ZnO2 (Fm-3m) by DFT-LDA → calculated band gap 0.00 eV; vs observed: ZnO2 (Pa-3): band gap = 4.6 eV (nanostructure, optical absorption)
CaFeIrP2 (I-4m2, No. 119), (100)-oriented surface, 5.8 Å film by DFT-LDA → calculated band gap 0.00 eV
Ni2B (Pnma, No. 62), (001)-oriented surface, 6.2 Å film by HSE12 → calculated band gap 0.00 eV; vs observed: bulk Ni2B (I4/mcm): band gap = 0 eV (metallic, no gap)
VRh5 (Cmmm), (010) surface, 5.6 Å film by DFT (PBEsol) → calculated band gap 0.00 eV
L10 FeNi by DFT (r2SCAN) → calculated band gap 0.00 eV
TiMo2NbC4 (C2/m, No. 12) by DFT (PBEsol) → calculated band gap 0.00 eV
wurtzite ZnO (P63mc) by r2SCAN+SOC → calculated band gap 1.22 eV; vs observed: band gap = 3.37 eV (wurtzite, bulk)
Sc2Ni6Si (P-3m1, No. 164), (0001)-oriented surface, 5.3 Å film by PBEsol+DMFT → calculated band gap 0.00 eV